DFT results

formula & space group & case & theory & result & experiment \\
\hline
Al$_4$YLa$_3$O$_{12}$ & #229 & - & MACE-MPA-0 (machine-learned potential) & E$_{form}$ -3.43 eV per atom & - \\
AlCuRuNb & #47 & neutral Cu vacancy, 32-atom cell & BLYP & DOS near E$_F$ (about ±0.4 eV) 0.585 states/eV per atom & - \\
BaGeF$_6$ (barium fluorogermanate) & #166 & (11$\bar{2}$0) face, 3.7 Å film & PBE & ionization potential 8.74 eV & - \\
Cs$_2$ZnBr$_4$ (caesium tetrabromozincate) & #62 & - & PBE & lattice parameter a 10.46 Å; unit cell dimension b 7.879 Å; cell parameter along the c axis 14.03 Å & a = 10.196, b = 7.77, c = 13.517 Å (diffraction, on the paper's own axes) \\
(11$\bar{2}$0) Al$_5$N$_2$P$_2$As surface & #160 & 5.4 Å film & PBEsol & calculated minimum direct band gap 0.537 eV & - \\
HfTiSi4 & F222 & Ta substituting for Hf, 1 in 6 & PET-OMAD-S (machine-learned potential) & substitutional energy -0.14 eV & - \\
Y2CSe & R-3m & (11-20) surface, 7.4 Å film & PBE & calculated minimum direct band gap 0.917 eV & - \\
(001) rutile vanadium(IV) oxide surface & #136 & 4.2 Å film & PBE & vacuum work function 4.78 eV & VO2 (P21/c): work function 4.81 eV \\